Mg5Ag6Ga [Immm, #71] / HISS / volume: 18 Å³/atom
TaV2Si6 [C222, #21], +1.5% biaxial strain in the (001) plane / PET-MAD-S 1.6 (machine-learned potential) / volume: 13 Å³/atom
Sr2NiTaO6 [Fm-3m, #225], spins ferromagnetic / DFT (PBEsol) / volume: 12 Å³/atom
Ta8Co [I4/mmm, #139], -3% biaxial strain in the (001) plane / r2SCAN+rVV10 / volume: 16 Å³/atom
SrCaNI [P63mc] / DFT (r2SCAN) / volume: 25 Å³/atom
KUF6 [R-3, #148] / hybrid DFT (HSE06) / volume: 17 Å³/atom
Cu7Ag [P-6m2], +0.75% biaxial strain in the (10-10) plane / DFT (PBEsol) / volume: 12 Å³/atom
TiCuB [P-3m1, #164], -3% biaxial strain in the (0001) plane / PET-MAD-S 1.6 (machine-learned potential) / volume: 11 Å³/atom
Ba2CaMgCd2Sb2As2 [Cm, #8] / DFT (r2SCAN) / volume: 30 Å³/atom
Ba4Pt [Pm-3m], +1.5% biaxial strain in the (001) plane / hybrid DFT (HSE06) / volume: 54 Å³/atom
Ti3MoN4 [R-3m, #166], +3% biaxial strain in the (0001) plane / DFT (r2SCAN) / volume: 10 Å³/atom
Pb2ZrTiO6 [P4/mmm] / DFT (PBEsol) / volume: 13 Å³/atom
B11 TiAu, -0.8% uniaxial strain along [001] / DFT (PBEsol) / volume: 16 Å³/atom [lab value: unstrained TiAu (Pm-3m): volume = 17.23 Å³/atom (diffraction)]
Cu5Al2 [I4/mmm, #139], at 2.5 GPa / SevenNet-l3i5 (machine-learned potential) / volume: 12 Å³/atom
Sr2CaSnO [P4/mmm, #123] / DFT (r2SCAN) / volume: 26 Å³/atom
Sn4Cd4SeSTe6 [P-1] / DFT (PBEsol) / volume: 27 Å³/atom
LaFCl2 [R3m, #160], at 4 GPa / r2SCAN+D3(BJ) / volume: 21 Å³/atom
CeCoNiSb2 [P4/nmm, #129] / SevenNet-l3i5 (machine-learned potential) / volume: 20 Å³/atom
WPt4 [I4/m, #87], +2.4% biaxial strain in the (110) plane / PET-OMAD-S (machine-learned potential) / volume: 15 Å³/atom
La2ZnPtO6 [C2/m, #12] / DFT (PBEsol) / volume: 12 Å³/atom
TaTiW2Mo2 [I4/mmm] / r2SCAN+D3(BJ)-ATM / volume: 16 Å³/atom
UTi2 [Fd-3m, #227] / DFT (PBEsol) / volume: 18 Å³/atom
K3FeO4 [I4/mmm] / SCAN+rVV10 / volume: 17 Å³/atom [lab value: K3FeO4 (Pnma): volume = 17.15 Å³/atom (diffraction)]
Zr4NiPdP2 [Pm, #6] / PET-OMat-S (machine-learned potential) / volume: 17 Å³/atom
FeRu3Al12 [Amm2, #38], -1.5% biaxial strain in the (001) plane / SG4 / volume: 16 Å³/atom
Pb3SnSe2Te2 [P4/mmm, #123] / BLYP / volume: 35 Å³/atom
Pb3GeSe4 [R-3m, #166] / DFT (r2SCAN) / volume: 28 Å³/atom
stannite-type CZGS, +3% uniaxial strain along [001] / DFT (r2SCAN) / volume: 19 Å³/atom
Cr3Mn [Cmcm, #63] / PET-OMat-S (machine-learned potential) / volume: 11 Å³/atom
La2MnPt3As4 [P-4m2, #115], spins alternating (001) planes / DFT (r2SCAN) / volume: 20 Å³/atom
Fe5B2Si [I4/mcm, #140], +0.8% uniaxial strain along [100] / DFT (PBEsol) / volume: 9 Å³/atom
W2RuCo2Si4 [P3m1] / DFT (LDA) / volume: 14 Å³/atom